tetragonal Al2Sc3N5 (space group I4/mmm, tetragonal) by DFT-PBEsol => length of lattice vector a 3.075 angstrom, cell parameter along the c axis 21.59 angstrom, crystal density 4.211 g/cm³, mean NN distance 2.112 angstrom
Zn2SSe (space group P3m1), at 3 GPa by PET-OMat-S+D3(BJ) (machine-learned potential) (remark: without LO-TO splitting) => highest Γ-point phonon frequency 350 cm-1
baddeleyite-type NbNO (space group P21/c), +1.5% uniaxial strain along [001] by DFT-PBE => length of lattice vector a 4.983 angstrom, unit-cell edge length b 5.028 angstrom, cell parameter along the c axis 5.290 angstrom, crystal density 6.253 g/cm³, mean NN distance 2.007 angstrom, minimum first-shell distance around Nb 1.987 angstrom; vs lab value: NbNO (P21/c): a = 4.97, b = 5.033, c = 5.193 Å (298 K, X-ray diffraction, on the paper's own axes)
trigonal TiCl2 (space group P-3m1, trigonal) by optB88-vdW (remark: doubtful) => maximum spin magnetic moment on a single atom 0.165 Bohr magnetons
CsSrCl3 (space group Cm) by optB88-vdW (remark: doubtful) => calculated direct gap Eg,dir 5.210 eV
Pb4SeSTe2 (space group P2/m) by WC (remark: doubtful) => harmonic average of the effective mass of holes over crystal directions 0.102 m_0
hexagonal Lu2SSe2 (space group P-6m2, hexagonal) by MACE-MPA-0 (machine-learned potential) (remark: without LO-TO splitting) => highest Γ-point phonon frequency 353 cm-1
In3GaSe4, sheet by DFT-PBE => calculated bandgap energy 1.43 eV